Simulation summary

ordered Mg0.125Cd0.25Zn0.625S in #156
functional: r²SCAN
mass per unit volume: 4.049 g/cm³
nearest-neighbor distance averaged over all atoms: 2.368 Å
unit cell dimension a: 3.906 Å
c: 25.84 Å
mean S-site bond distance (CN = 4): 2.405 Å

MgAg2SnSSe3 in #8
functional: HSE06
mass per unit volume: 4.885 g/cm³
nearest-neighbor distance averaged over all atoms: 2.508 Å
unit cell dimension a: 8.266 Å
lattice parameter b: 8.361 Å
c: 7.423 Å
angle between the a and c axes of the conventional cell: 123.7 degrees

Cs2K2OBr2 in #139
functional: HSE06
mass per unit volume: 3.360 g/cm³
nearest-neighbor distance averaged over all atoms: 2.950 Å
unit cell dimension a: 5.323 Å
mean Br-site bond distance (CN = 9): 3.703 Å

LaCuOSe in #129
functional: HSE06
mass per unit volume: 6.766 g/cm³
nearest-neighbor distance averaged over all atoms: 2.447 Å
unit cell dimension a: 4.059 Å
c: 8.863 Å
mean Se-site bond distance (CN = 4): 2.524 Å
measured: a = 4.067, c = 8.797 Å (diffraction)

Rb2NbF4 in #69
functional: r²SCAN
mass per unit volume: 4.393 g/cm³
nearest-neighbor distance averaged over all atoms: 2.337 Å
unit cell dimension a: 6.046 Å
lattice parameter b: 6.049 Å
c: 14.05 Å
mean Nb-site bond distance (CN = 6): 2.162 Å

Sr5BaO6 in #12
functional: r²SCAN
mass per unit volume: 5.204 g/cm³
nearest-neighbor distance averaged over all atoms: 2.553 Å
unit cell dimension a: 6.405 Å
lattice parameter b: 11.09 Å
c: 6.397 Å
angle between the a and c axes of the conventional cell: 109.5 degrees

Sr2Cd2SiGe in P4mm
functional: r²SCAN
mass per unit volume: 5.320 g/cm³
nearest-neighbor distance averaged over all atoms: 2.995 Å
unit cell dimension a: 4.547 Å
c: 7.560 Å
mean Cd-site bond distance (CN = 4): 2.852 Å

TiCdGa2 in #123
functional: r²SCAN
mass per unit volume: 7.459 g/cm³
nearest-neighbor distance averaged over all atoms: 2.850 Å
unit cell dimension a: 4.110 Å
c: 3.950 Å
mean Ti-site bond distance (CN = 12): 2.869 Å

SrCaNI in #160
functional: r²SCAN
mass per unit volume: 4.471 g/cm³
nearest-neighbor distance averaged over all atoms: 2.756 Å
unit cell dimension a: 3.913 Å
c: 22.57 Å
mean I-site bond distance (CN = 6): 3.372 Å

InBiV2O8 in #119
functional: r²SCAN
mass per unit volume: 5.787 g/cm³
nearest-neighbor distance averaged over all atoms: 1.805 Å
unit cell dimension a: 7.066 Å
c: 6.364 Å
average bond length from Bi to its 8 closest atoms: 2.409 Å
average bond length from In to its 8 closest atoms: 2.336 Å

Zr3NbGa2C2 in P3m1
functional: r²SCAN
mass per unit volume: 6.755 g/cm³
nearest-neighbor distance averaged over all atoms: 2.427 Å
unit cell dimension a: 3.280 Å
c: 13.98 Å
mean Ga-site bond distance (CN = 12): 3.107 Å

BeHg3S2Te2 in R3m
functional: r²SCAN
mass per unit volume: 7.066 g/cm³
nearest-neighbor distance averaged over all atoms: 2.457 Å
unit cell dimension a: 4.243 Å
c: 42.05 Å
mean Hg-site bond distance (CN = 4): 2.675 Å

SrCaNCl in R3m
functional: r²SCAN
mass per unit volume: 3.517 g/cm³
nearest-neighbor distance averaged over all atoms: 2.627 Å
unit cell dimension a: 3.763 Å
c: 20.46 Å
d_min(Ca–any atom): 2.481 Å

CaCu2P2 in #139
functional: r²SCAN
mass per unit volume: 4.898 g/cm³
nearest-neighbor distance averaged over all atoms: 2.482 Å
unit cell dimension a: 4.000 Å
c: 9.707 Å
mean Cu-site bond distance (CN = 4): 2.372 Å

AgHfNbO5 in C2/c
functional: r²SCAN
mass per unit volume: 6.068 g/cm³
nearest-neighbor distance averaged over all atoms: 1.944 Å
unit cell dimension a: 7.897 Å
lattice parameter b: 9.014 Å
c: 7.874 Å
angle between the a and c axes of the conventional cell: 116.2 degrees

In4AlGaAs4Sb2 in #1
functional: r²SCAN
mass per unit volume: 5.338 g/cm³
nearest-neighbor distance averaged over all atoms: 2.565 Å
unit cell dimension a: 7.478 Å
lattice parameter b: 7.478 Å
c: 7.479 Å
average bond length from Al to its 4 closest atoms: 2.540 Å

Cu2Ag in P-3m1
functional: r²SCAN
mass per unit volume: 9.645 g/cm³
nearest-neighbor distance averaged over all atoms: 2.558 Å
unit cell dimension a: 4.222 Å
c: 5.240 Å
mean Ag-site bond distance (CN = 14): 2.774 Å

MgAcSiBr in #166
functional: r2SCAN+D3(BJ)
mass per unit volume: 4.896 g/cm³
nearest-neighbor distance averaged over all atoms: 2.956 Å
unit cell dimension a: 4.533 Å
c: 41.09 Å
mean Si-site bond distance (CN = 7): 2.918 Å

Y3PdIn2 in P-3m1
functional: r²SCAN
mass per unit volume: 6.676 g/cm³
nearest-neighbor distance averaged over all atoms: 3.138 Å
unit cell dimension a: 5.185 Å
c: 6.440 Å
mean In-site bond distance (CN = 14): 3.409 Å

Mn3Pb in #194
functional: GGA-PBEsol
mass per unit volume: 11.01 g/cm³
unit cell dimension a: 5.516 Å
c: 4.259 Å
mean Pb-site bond distance (CN = 12): 2.781 Å

PtAl3 in Pm-3m
functional: r²SCAN
mass per unit volume: 7.732 g/cm³
nearest-neighbor distance averaged over all atoms: 2.757 Å
unit cell dimension a: 3.899 Å
mean Al-site bond distance (CN = 12): 2.757 Å

NaBiTe2 in #166
functional: r²SCAN
mass per unit volume: 6.125 g/cm³
nearest-neighbor distance averaged over all atoms: 3.183 Å
unit cell dimension a: 4.483 Å
c: 22.76 Å
mean Te-site bond distance (CN = 6): 3.210 Å

Ge3S2Se4 in #156
functional: r2SCAN+D3(BJ)
mass per unit volume: 5.057 g/cm³
nearest-neighbor distance averaged over all atoms: 2.496 Å
unit cell dimension a: 3.533 Å
c: 18.16 Å
mean Ge-site bond distance (CN = 6): 2.505 Å

zinc-blende ZnSe in F-43m, +2.25% uniaxial strain along [110]
functional: r²SCAN
mass per unit volume: 5.226 g/cm³
nearest-neighbor distance averaged over all atoms: 2.455 Å
shortest Se nearest-neighbour distance: 2.455 Å
longest Se–neighbour distance in the first coordination sphere: 2.468 Å
mean lateral strain ε_lat: -0.660 %
measured: unstrained ZnSe (F-43m): density 5.26 g/cm³ (300 K)